Simulation summary

Within r2SCAN, C$_3$La$_2$MoW (Cm) is found to have a mean atomic volume of 17 Å³ per atom.
Within r2SCAN+rVV10, C$_5$H$_{11}$N$_{13}$O$_7$ (P-1) is found to have a mean atomic volume of 9 Å³ per atom. When C5H11N13O7 (P-1) is measured, the volume is 9.30 Å³/atom (160 K, diffraction).
NiSeY$_2$ (Cmcm) was studied in r2SCAN, where its mean atomic volume equals 22 Å³ per atom.
Within r2SCAN+rVV10, Hg$_2$PuRb$_2$Te$_4$ (C2/m) is found to have a mean atomic volume of 36 Å³ per atom.